| formula | space group | system | functional | remark | result | experiment |
|---|---|---|---|---|---|---|
| Ba2ZrPbO6 | P4/mmm | - | DFT-PBE | without LO-TO splitting | highest optical phonon frequency at Γ 695 cm⁻¹ | - |
| GaNi2As | Pmc21 | +2% biaxial strain in the (001) plane | DFT-PBEsol | - | maximum first-shell Ga–neighbour separation r_max 2.529 Å; relative change in the (001) interplanar spacing -2.324 % | - |
| corundum-type In2O3 | R-3c | - | PET-MAD-S 1.6 (machine-learned potential) | - | compression modulus 172 GPa | bulk modulus = 215.1 GPa (hexagonal) |
| InGa2AsSb2 | I-4m2 | - | WC | - | near-Fermi-level density of states (DOS, window half-width ≈ 0.2 eV) 0.381 states/eV per atom | - |
| Mo3WS8 | - | sheet, +1.6% biaxial strain in its plane | HSE06@PBE | - | computed minimum direct band gap 1.991 eV | - |
| monoclinic HfO2 | P21/c | -1.5% biaxial strain in the (100) plane, other dimensions held | DFT-PBEsol | - | CBM effective mass 1.35 m0 | - |
| SnSTe | - | freestanding sheet | DFT-PBE | - | near-Fermi-level density of states (DOS, window half-width ≈ 0.2 eV) 0.279 states/eV per atom | - |
| zinc-blende CdSe | F-43m | - | DFT-PBE | - | Poisson's ratio ν_H in the Hill approximation 0.350; isotropic aggregate V_P 3.503 km s⁻¹; transverse sound velocity v_t of the polycrystalline aggregate 1.682 km s⁻¹; Debye characteristic temperature from elastic data 181.5 K | CdSe (P63mc): Poisson's ratio = 0.38 (polycrystal, 295 K, from pulse-echo speeds of sound), longitudinal speed of sound = 3.63 km/s, Debye temperature = 180 K; CdSe (hexagonal, class 6mm, P63mc): transverse speed of sound = 1540 m/s (piezoelectrically stiffened shear mode v4D) |
| ZnMgO2 | R3m | +1.5% biaxial strain in the (0001) plane | MACE-MPA-0 (machine-learned potential) | - | atomic volume 12.5 Å³/atom | - |
| CoNi3 | I4/mmm | +3% uniaxial strain along [001] | WC | - | net magnetization 0.90 μ_B/atom | unstrained Co0.25Ni0.75 (alloy, Fm-3m): saturation moment per atom = 0.89 μB |
| NbReS2Te2 | - | freestanding sheet | DFT-PBEsol | - | ⟨d_NN⟩ 2.504 Å; z_max − z_min of the atomic positions 3.453 Å; unit-cell edge length a 3.342 Å; lattice constant b 5.785 Å; average distance from the Re site to its 3 nearest neighbors 2.405 Å | - |
| quartz-type BeF2 | P3121 | +2.25% shear strain between [11-20] and [0001] | DFT-PBE | - | ⟨d_NN⟩ 1.563 Å; shortest F–neighbor distance in the first coordination shell 1.560 Å; maximum first-shell F–neighbour separation r_max 1.569 Å | - |
| Bi2SbAsSe3Te3 | - | freestanding sheet | DFT (LDA) | doubtful | electron affinity χ 5.05 eV | - |
| NbAlBa2O6 | Fm-3m | - | DFT-PBEsol | without LO-TO splitting | highest optical phonon frequency at Γ 760 cm⁻¹ | - |
| TiSnZr2O8 | I-42m | - | r²SCAN+rVV10 | - | formation energy from the elements -3.15 eV atom⁻¹ | - |
| CdLiCsF4 | P4/mmm | on the lattice of CsLiCoF4 | DFT-r2SCAN | - | CBM effective mass 0.57 m0 | - |
| InTlMg10 | C2 | - | RPBE | - | near-Fermi-level density of states (DOS, window half-width ≈ 0.4 eV) 0.392 states/eV per atom | - |
| CrTaN2 | P4/mmm | +3% biaxial strain in the (001) plane | DFT-PBEsol | - | unit-cell edge length a 3.119 Å; c-axis lattice parameter 4.181 Å; ρ_calc 10.65 g/cm³; ⟨d_NN⟩ 2.091 Å; shortest N–neighbor distance in the first coordination shell 2.091 Å; maximum first-shell N–neighbour separation r_max 2.205 Å | - |
| GaAlCu2O4 | P312 | - | PBE+D3 | - | CBM effective mass 0.56 m0 | - |
| cubic perovskite TiBaO3 | - | +1% uniaxial strain along [110] | DFT-r2SCAN | - | lowest Γ-point phonon frequency excluding acoustic modes (imaginary reported as negative) -246.3 cm⁻¹; average high-frequency dielectric constant 6.053; long-wavelength refractive index n_∞ averaged over polarisation directions 2.460 | unstrained TiBaO3 (P4mm): electronic permittivity = 5.76 (square of refractive index); unstrained TiBaO3 (cubic, Pm-3m): refractive index = 2.42 (paraelectric phase at the Curie point) |
| Ge5Si3 | P3m1 | +3.6% uniaxial strain along [1-100] | PET-MAD-S 1.6 (machine-learned potential) | - | energy relative to the unstrained structure 10.09 meV atom⁻¹; uniaxial stress σ (positive in tension) 4.181 GPa | - |
| ZnCdSe2 | P-4m2 | +3% biaxial strain in the (001) plane | DFT-r2SCAN | - | computed minimum direct band gap 1.272 eV | unstrained ZnCdSe2 (alloy, F-43m): band gap = 2.1 eV (experimental value quoted from Adachi's 2009 compilation) |
| PtS2 | P-3m1 | +2% biaxial strain in the (0001) plane, other dimensions held | MACE-MPA-0+D3(BJ) (machine-learned potential) | doubtful: it relaxed to a cell whose proportions differ from the given one's by over 8% | energy relative to the unstrained structure 11.36 meV atom⁻¹; avg. in-plane stress (+ = tension) 4.735 GPa | - |
| LiSbO2 | P3m1 | at 4 GPa | r²SCAN+rVV10 | - | computed minimum direct band gap 2.176 eV | - |
| Ga2AsBi | P-4m2 | - | PET-OMat-S (machine-learned potential) | - | atomic volume 28.6 Å³/atom | - |
| SnTaZrSe6 | P3m1 | -0.5% uniaxial strain along [11-20] | r²SCAN+D3(BJ) | - | atomic volume 24.5 Å³/atom | - |
| ZnCdMgS3 | P3m1 | - | DFT-PBEsol | - | compression modulus 64 GPa | - |
| In2GaN3 | P3m1 | - | r²SCAN+D4 | - | atomic volume 14.1 Å³/atom | - |
| AlNaSSe | R3m | on the lattice of AgAlSSe | revPBE+D3(BJ) | - | lowest Γ-point phonon frequency excluding acoustic modes (imaginary reported as negative) 10.77 cm⁻¹ | - |
| InCu2Au2Sb | I4mm | - | DFT-r2SCAN | - | ρ_calc 11.55 g/cm³; ⟨d_NN⟩ 2.697 Å; unit-cell edge length a 4.108 Å; c-axis lattice parameter 12.91 Å; average distance from the Sb site to its 9 nearest neighbors 2.877 Å | - |
| ZnCaNI | R3m | - | SevenNet-0 (machine-learned potential) | without LO-TO splitting | highest optical phonon frequency at Γ 327 cm⁻¹ | - |
| Zn2PH | P-6m2 | at 2 GPa | DFT (LDA) | - | near-Fermi-level density of states (DOS, window half-width ≈ 0.2 eV) 0.084 states/eV per atom | - |